Computed values

Compound & Space group & experiment & Theory & Remark & Result \\
\hline
sodium manganese oxide (Na4MnO4) & P-1 & - & r2SCAN+U & the magnetic order is undecided & largest atomic magnetic moment 2.38 μB; μ_0M_s 0.29 T; FM stabilisation energy against the most favourable competing order 0.0 meV per magnetic atom \\
magnesium cobalt palladium oxide (MgCoPdO3) & C2/c & - & r2SCAN+U & - & average volume per atom 10.0 Å3/atom \\
GeMnO4 & P42/m & - & DFT-r2SCAN & - & average volume per atom 9.2 Å3/atom \\
Fe21Ga9O40 & C2 & Ga0.9Fe2.1O4 (Fd-3m): saturation moment per atom = 0.4371 μB (nanostructure, 4.2 K, magnetometry extrapolated to infinite field) & r2SCAN+U & the magnetic order is undecided & total magnetic moment per atom 1.21 μB per atom \\
aluminum orthovanadate(100) & F-43m & - & DFT-r2SCAN & may be polar & surface energy per unit area 0.93 J m-2 \\
samarium bismuth molybdenum oxide (SmBiMoO5) & C2/m & - & r2SCAN+rVV10 & - & density ρ 7.86 g/cm^3; decomposition energy (negative if stable) 108 meV atom⁻¹ \\
sodium nickel orthophosphate & Fdd2 & - & r2SCAN+U & - & total magnetic moment per atom 0.00 μB per atom \\
silver antimony disulfide & P4122 & AgSbS2 (C2/c): volume = 23.17 Å³/atom (diffraction) & DFT-r2SCAN & - & average volume per atom 22.4 Å3/atom \\
manganese molybdenum nitride (Mn3MoN4) & I-42m & - & DFT-r2SCAN & - & largest atomic magnetic moment 3.60 μB; μ_0M_s 0.00 T; FM stabilisation energy against the most favourable competing order -388 meV per magnetic atom \\
bismuth indium oxide (BiIn2O5) & P1 & - & r2SCAN+rVV10 & - & total magnetic moment per atom 0.00 μB per atom \\
BaMn2NP & I4mm & - & DFT-r2SCAN & - & E_form -0.80 eV atom⁻¹ \\
Br3HMn4Te2 & P21 & - & r2SCAN+rVV10 & - & largest atomic magnetic moment 4.31 μB; μ_0M_s 0.00 T; FM stabilisation energy against the most favourable competing order -205 meV per magnetic atom \\